Calculated properties

r2SCAN predicts that ScZrVB6 in P-6m2 has a maximum local moment m_max of 0.63 μB, a μ_0M_s of 0.00 T, an abs(P(EF)) of 0.00 % and an energy gain of the FM state over the most stable alternative spin configuration of -8 meV per magnetic atom.
r2SCAN predicts that SrIr₂O₆ in C2/m, monoclinic has a maximum local moment m_max of 0.72 μB, a μ_0M_s of 0.00 T and an energy gain of the FM state over the most stable alternative spin configuration of -40 meV per magnetic atom.
r2SCAN gives η-Ti₃Cu₃O a maximum local moment m_max of 0.26 μB, a μ_0M_s of 0.19 T, an abs(P(EF)) of 13 % and an energy gain of the FM state over the most stable alternative spin configuration of 14 meV per magnetic atom.
r2SCAN+rVV10 predicts that Ni₂AlTe in P4/nmm, tetragonal (remark: the magnetic order is undecided) has a maximum local moment m_max of 0.08 μB, a μ_0M_s of 0.03 T, an abs(P(EF)) of 18 % and an energy gain of the FM state over the most stable alternative spin configuration of 0.0 meV per magnetic atom.
r2SCAN gives BaNd2MnSeS4 in C2/m (remark: 4f moments left out) a maximum local moment m_max of 4.00 μB, a μ_0M_s of 0.00 T and an energy gain of the FM state over the most stable alternative spin configuration of -28 meV per magnetic atom.
r2SCAN+U predicts that NaCoRh₂O₅ in Cmcm, orthorhombic has a maximum local moment m_max of 2.51 μB, a μ_0M_s of 0.12 T and an energy gain of the FM state over the most stable alternative spin configuration of -13 meV per magnetic atom.
r2SCAN gives La₂InO₂ in I4/mmm, tetragonal a maximum local moment m_max of 0.65 μB, a μ_0M_s of 0.00 T and an energy gain of the FM state over the most stable alternative spin configuration of -32 meV per magnetic atom.
r2SCAN+U gives CoCrB₂O₆ in C2/c, monoclinic (remark: the magnetic order is undecided) a maximum local moment m_max of 2.39 μB, a μ_0M_s of 0.42 T and an energy gain of the FM state over the most stable alternative spin configuration of 0.0 meV per magnetic atom.
In the lab, MnB2 (P6/mmm) shows an ordered moment of 2.6 μB (powder, for Mn, neutron diffraction) and a saturation moment per atom of 0.0833 μB (AlB2 type, bulk magnetic measurements). r2SCAN predicts that AlB2-type MnB₂ has a maximum local moment m_max of 2.90 μB, a μ_0M_s of 0.00 T, an abs(P(EF)) of 0.00 % and an energy gain of the FM state over the most stable alternative spin configuration of -212 meV per magnetic atom.
r2SCAN gives MoRhSi in Pnma, orthorhombic (remark: the magnetic order is undecided) a maximum local moment m_max of 0.55 μB, a μ_0M_s of 0.00 T, an abs(P(EF)) of 0.00 % and an energy gain of the FM state over the most stable alternative spin configuration of -9 meV per magnetic atom.
PBEsol predicts that TiTaO₄ in I-4m2, tetragonal (remark: the magnetic order is undecided) has a maximum local moment m_max of 0.44 μB, a μ_0M_s of 0.12 T, an abs(P(EF)) of 86 % and an energy gain of the FM state over the most stable alternative spin configuration of 3 meV per magnetic atom.
r2SCAN gives SrCa₂Co₃N₃ in P4₂/mmc, tetragonal a maximum local moment m_max of 1.43 μB, a μ_0M_s of 0.00 T and an energy gain of the FM state over the most stable alternative spin configuration of -265 meV per magnetic atom.
r2SCAN gives NiIrO₄ in P2/c, monoclinic a maximum local moment m_max of 1.14 μB, a μ_0M_s of 0.16 T and an abs(P(EF)) of 1 %.
r2SCAN predicts that Hf₁₁Fe₂₅Ge₁₂ in P4/mmm, tetragonal has a maximum local moment m_max of 2.64 μB, a μ_0M_s of 0.00 T, an abs(P(EF)) of 0.00 % and an energy gain of the FM state over the most stable alternative spin configuration of -19 meV per magnetic atom.
In experiments on Ni(OH)2 (P-3m1), the ordered moment is 2 μB (beta, brucite type, powder, for Ni, neutron diffraction). r2SCAN+U+rVV10 predicts that Ni(OH)2 in P-3m1 has a maximum local moment m_max of 1.72 μB, a μ_0M_s of 0.00 T and an energy gain of the FM state over the most stable alternative spin configuration of -1 meV per magnetic atom.
r2SCAN+U predicts that Cu₃O₂ in Cmmm, orthorhombic has a maximum local moment m_max of 0.65 μB, a μ_0M_s of 0.00 T and an energy gain of the FM state over the most stable alternative spin configuration of -22 meV per magnetic atom.